Bi$_{2}$GeO$_{5}$ (space group Cmc2$_{1}$); r²SCAN+rVV10; volume: 14.3 Å³/atom; vs experiment: volume = 14.46 Å³/atom (diffraction)
CsKSnBi (space group Pbcm); r²SCAN+rVV10; volume: 40.7 Å³/atom
Sb$_{3}$AsTe$_{6}$ (space group R3m); r²SCAN+rVV10; volume: 31.6 Å³/atom
CaZrN2 (space group R-3m); r²SCAN+rVV10; volume: 13.2 Å³/atom
Hf4Zr3N8 (space group C2/m); r²SCAN; volume: 12.4 Å³/atom
K$_{2}$Pt$_{2}$Ge (space group C2/c), spin-unpolarized; optB86b-vdW; volume: 24.3 Å³/atom
Sc24Al40O95Te (space group P1); r²SCAN; volume: 10.2 Å³/atom
AgCdGaS$_{3}$ (space group Cm); r²SCAN+rVV10; volume: 22.5 Å³/atom